DFT results

At the PBEsol level, InGa₄NAs₄ (R3m, #160) shows a V/N of 21.1 Å³/atom.

At the MACE-MPA-0 (machine-learned potential) level, V₁₂GaCoRh₂ (Fm-3, #202) shows a V/N of 13.2 Å³/atom.

At the rVV10 level, NbSn₂S₄Se₂ (C2/m, #12) shows a V/N of 24.1 Å³/atom.

According to MACE-MPA-0 (machine-learned potential), Ag₂Cu₇ (I4/mmm, #139) has a V/N of 13.4 Å³/atom.

According to r²SCAN, ordered Ta₀.₅Nb₁.₅Ru₃ (Amm2, #38) has a V/N of 15.7 Å³/atom.

According to PBEsol, TiAl₁₂ (Im-3, #204) has a V/N of 16.8 Å³/atom.

According to PBEsol, ordered Cs₀.₂K₀.₈H (C2/m, #12) has a V/N of 23.8 Å³/atom.

According to MACE-MPA-0+D3(BJ) (machine-learned potential), AlGaSb₂O₈ (Cm, #8) has a V/N of 12.3 Å³/atom.

According to r²SCAN, Na₁₀CuAgAs₄ (P2/m, #10) has a V/N of 22.9 Å³/atom.

At the vdW-DF-C09 level, NaO (Immm) shows a V/N of 13.3 Å³/atom. Experimentally, NaO (P-62m) has a volume of 12.40 Å³/atom (diffraction).

According to HSE06, vacancy-ordered double perovskite Rb₂ZrCl₆ (Fm-3m, #225) has a V/N of 31.1 Å³/atom. Experiment gives it a volume of 29.29 Å³/atom (diffraction).

According to PBEsol, Hf₂Ta₆SiGe₃ (C2, #5) has a V/N of 16.8 Å³/atom.

At the r²SCAN level, CaAu₂GaAl (I-4m2, #119) shows a V/N of 20.3 Å³/atom.

According to MACE-MPA-0 (machine-learned potential), Cu2O (Cmcm) has a V/N of 13.8 Å³/atom. In the lab, Cu2O (Pn-3m) shows a volume of 12.96 Å³/atom (diffraction).

According to PET-MAD-S 1.6 (machine-learned potential), Sc₅Bi₄Te (I4/m, #87) has a V/N of 27.0 Å³/atom.

At the PET-OMAD-S (machine-learned potential) level, ordered In₄.₅Ga₀.₅Pb (Pmmm, #47) (remark: doubtful: it relaxed to a cell whose proportions differ from the given one's by over 8%) shows a V/N of 25.9 Å³/atom.

According to r²SCAN, MnNi₅ (Cmmm, #65) has a V/N of 11.0 Å³/atom.

At the r²SCAN level, Fe₂P₂O₇ (C2/m, #12) shows a V/N of 10.9 Å³/atom. Experiment gives Fe2P2O7 (P21/c) a volume of 10.37 Å³/atom (296 K, diffraction).

According to r²SCAN+rVV10, MgNiSi (P4/nmm, #129) has a V/N of 14.8 Å³/atom.

At the r²SCAN+D3(BJ) level, BiAs3S6 (P21/m) shows a V/N of 22.6 Å³/atom.

At the PET-OMat-S (machine-learned potential) level, MgZn2WN4 (I-42m) shows a V/N of 12.8 Å³/atom.

At the PBEsol level, SrCaMnBiO6 (Cm) shows a V/N of 12.7 Å³/atom.

According to PBEsol, Nb₅Cr (Cmmm, #65) has a V/N of 16.5 Å³/atom.

At the r²SCAN+D3(BJ)-ATM level, ZrTa₂WC₄ (R3m, #160) shows a V/N of 11.2 Å³/atom.